In the lab, Ge (Fd-3m) shows a volume of 22.63 Å³/atom (298 K, diffraction). hexagonal-diamond Ge in P63/mmc was studied in PET-OMAD-S (machine-learned potential), where its average volume per atom equals 23 Å³ per atom.
Within r²SCAN, CdZnSSe in P3m1 is found to have an average volume per atom of 24 Å³ per atom.
Within PBE0@PBE, ZnPb$_{3}$O$_{4}$ (zinc lead oxide) in P4mm is found to have a calculated band-gap energy of 3.1 eV.
InVP2Br2 in P-6m2 (on the lattice of InVP2I2) was studied in vdW-DF-cx, where its near-Fermi-level density of states (DOS, window half-width ≈ 0.2 eV) equals 0.752 states/eV per atom.